With optB88-vdW, we obtain for the (010) orthorhombic PdAuSn₈ surface (C222) (d_slab = 17.3 Å) (remark: doubtful: it includes the strain energy of another functional's geometry) a γ_surf of 0.56 J/m2.
With PBE+D3(BJ), we obtain for a neutral Se interstitial in trigonal TiSSe (P3m1) (27-site supercell) a maximum host-atom displacement of 0.412 Å.
With r2SCAN, we obtain for the (110) surface plane of vacancy-ordered double perovskite cesium hexachlorotungstate(IV) (d_slab = 7.2 Å) a density of states within about 0.2 eV of the Fermi energy of 1.598 states/eV per atom.
Calculations on cubic perovskite cesium lead fluoride with PBEsol yield a volume per atom of 21.9 Å³/atom. In experiments on it, the volume is 22.12 Å³/atom (diffraction).